First-principles data

Calculations on tetragonal LaScPt₂Zn (#119) (under biaxial strain of +1.5% in the (001) plane) with r2SCAN+SOC yield a density of states within about 0.2 eV of the Fermi energy of 0.665 states/eV per atom, a strain-induced change in total energy of 3.699 meV per atom and an average in-plane stress (tensile positive) of 1.807 GPa.
Calculations on orthorhombic GaBiS₄ (#65) with GGA-PBEsol yield a density of states within about 0.2 eV of the Fermi energy of 0.638 states/eV per atom.
Calculations on tetragonal In₃BN₂P₂ (#115) with vdW-DF-cx yield a density of states within about 0.2 eV of the Fermi energy of 0.110 states/eV per atom.
Calculations on tetragonal Hf₄RhIn (#123) (under biaxial strain of -2.4% in the (001) plane) with HSE yield a density of states within about 0.2 eV of the Fermi energy of 0.393 states/eV per atom, a strain-induced change in total energy of -1.390 meV per atom and an average in-plane stress (tensile positive) of -0.490 GPa.
Calculations on tetragonal Ti₂Ni₂GeSi (#99) with WC yield a density of states within about 0.2 eV of the Fermi energy of 0.526 states/eV per atom.
Calculations on rhombohedral Co₂NiGe₂ (#160) (ε_[112̄0] = -1.6%, uniaxial) with AM05 yield a density of states within about 0.2 eV of the Fermi energy of 0.505 states/eV per atom.
Calculations on orthorhombic Mo₃Cr (#71) with WC yield a density of states within about 0.2 eV of the Fermi energy of 0.698 states/eV per atom and a Fermi-surface average of vF of 5.848 10⁵ m/s.
Calculations on tetragonal ZrCu₆Al (#123) with r²SCAN yield a density of states within about 0.2 eV of the Fermi energy of 0.517 states/eV per atom.
With GGA-PBEsol, we obtain for Ta2V3C2N3 (P-6m2) a density of states within about 0.2 eV of the Fermi energy of 0.510 states/eV per atom, a shear modulus (VRH average) of 198.7 GPa, a Hill-averaged Young's modulus of 495.7 GPa, a C11 of 570.6 GPa, a C12 of 215.3 GPa and a C13 of 135.8 GPa.
Calculations on orthorhombic RuNiCu₂Al₄ (#47) with DFT-LDA yield a density of states within about 0.2 eV of the Fermi energy of 0.348 states/eV per atom.
With GGA-PBEsol, we obtain for tetragonal CaAu₂Si₂ (#139) (same cell size and shape as CaAu₂Ge₂) a density of states within about 0.2 eV of the Fermi energy of 0.304 states/eV per atom.
Calculations on CaPtCu2 (R3m) with r2SCAN+rVV10 yield a density of states within about 0.2 eV of the Fermi energy of 0.351 states/eV per atom and a Fermi-surface average of vF of 6.767 10⁵ m/s.
Calculations on tetragonal Mg₂YPt₂ (#139) with r²SCAN yield a density of states within about 0.2 eV of the Fermi energy of 0.470 states/eV per atom.
With rev-vdW-DF2, we obtain for tetragonal Mg₄Ag₃Ga (#123) a density of states within about 0.2 eV of the Fermi energy of 0.252 states/eV per atom.
Calculations on rhombohedral Sn₂CGe (#160) with HSE yield a density of states within about 0.2 eV of the Fermi energy of 0.077 states/eV per atom.
Calculations on In2Ag2SnSb (P4mm) with r2SCAN+rVV10 yield a density of states within about 0.2 eV of the Fermi energy of 0.339 states/eV per atom.
Calculations on cubic YMgLa₂ (#225) (same cell size and shape as CaMgLa₂) with BLYP yield a density of states within about 0.2 eV of the Fermi energy of 1.541 states/eV per atom and a Fermi-surface average of vF of 2.689 10⁵ m/s.
Calculations on monoclinic Pt₂AgAu (#10) (under biaxial strain of +2% in the (001) plane) with WC yield a density of states within about 0.2 eV of the Fermi energy of 0.582 states/eV per atom and a Fermi-surface average of vF of 5.336 10⁵ m/s.
Calculations on tetragonal La₂Rh₄NiPdB₂ (#139) (ε_[001] = -3%, uniaxial) with GGA-PBEsol yield a density of states within about 0.2 eV of the Fermi energy of 0.136 states/eV per atom, a strain-induced change in total energy of 10.35 meV per atom and a uniaxial stress (tension positive) of -7.533 GPa.
With r²SCAN, we obtain for TaAu3 (P63/mmc) (on the lattice of TaRh3) (remark: doubtful: the average over energy may be far from the value at the Fermi level itself, and can even change the other way) a density of states within about 0.2 eV of the Fermi energy of 0.625 states/eV per atom.
With GGA-PBEsol, we obtain for tetragonal CaLaIr (#107) (remark: doubtful) a density of states within about 0.2 eV of the Fermi energy of 0.659 states/eV per atom and a Fermi-surface average of vF of 2.352 10⁵ m/s.
In experiments on unstrained Nb (Im-3m), the plasma energy is 7.91 eV (from infrared Drude fit, optical) and the product of resistivity and mean free path is 3.72 10⁻¹⁶ Ω m² (the material constant of Mayadas et al.). With BLYP, we obtain for Nb (ε_[001] = +1.5%, uniaxial) a density of states within about 0.2 eV of the Fermi energy of 1.698 states/eV per atom, a Fermi-surface average of vF of 5.107 10⁵ m/s, an orientationally averaged unscreened plasma frequency of 8.824 eV, a ħω_p,ab of 8.865 eV, a c-axis unscreened plasma energy of 8.742 eV and a directionally averaged resistivity–mean free path product of 4.018 10⁻¹⁶ Ω m².
Calculations on trigonal Pt₃TeSSe₄ (#156) (under biaxial strain of -1% in the (0001) plane) with rVV10 yield a density of states within about 0.2 eV of the Fermi energy of 0.284 states/eV per atom, a strain-induced change in total energy of 1.884 meV per atom and an average in-plane stress (tensile positive) of -1.439 GPa.
With DFT-LDA, we obtain for cubic Ta₂CrCu (#225) a density of states within about 0.2 eV of the Fermi energy of 0.803 states/eV per atom and a Fermi-surface average of vF of 3.452 10⁵ m/s.
Calculations on hexagonal Ti₂Nb₃CN₄ (#187) with GGA-PBEsol yield a density of states within about 0.2 eV of the Fermi energy of 0.536 states/eV per atom, a shear modulus (VRH average) of 114.8 GPa, a Hill-averaged Young's modulus of 305.2 GPa, a C11 of 545.1 GPa, a C12 of 184.7 GPa and a C13 of 117.0 GPa.
Calculations on orthorhombic Sc₂Ni₂Ge (#71) with DFT-LDA yield a density of states within about 0.2 eV of the Fermi energy of 0.711 states/eV per atom.
Calculations on NiAuPb2 (P-3m1) with SCAN yield a density of states within about 0.2 eV of the Fermi energy of 0.518 states/eV per atom and a Fermi-surface average of vF of 7.358 10⁵ m/s.
Calculations on tetragonal YCuTl₅ (#123) (same cell size and shape as YCuIn₅) with r²SCAN (remark: doubtful) yield a density of states within about 0.2 eV of the Fermi energy of 0.458 states/eV per atom.
Calculations on tetragonal Sr₂CaCu (#99) (same cell size and shape as Sr₂CaAu) with r²SCAN (remark: doubtful) yield a density of states within about 0.2 eV of the Fermi energy of 0.936 states/eV per atom and a Fermi-surface average of vF of 3.288 10⁵ m/s.
With r²SCAN, we obtain for cubic AlAgCu₄ (#216) a density of states within about 0.2 eV of the Fermi energy of 0.413 states/eV per atom.
Calculations on rhombohedral BaPdAlGa (#160) with DFT-LDA yield a density of states within about 0.2 eV of the Fermi energy of 0.758 states/eV per atom and a Fermi-surface average of vF of 3.779 10⁵ m/s.
With HSE, we obtain for Ga3AlSb3N (Pmm2) a density of states within about 0.2 eV of the Fermi energy of 0.072 states/eV per atom, a shear modulus (VRH average) of 37.77 GPa, a Hill-averaged Young's modulus of 94.95 GPa, a VRH Poisson's ratio of 0.257, a longitudinal sound speed in the polycrystalline material of 4.558 km/s and a transverse wave speed cT in a polycrystalline solid of 2.607 km/s.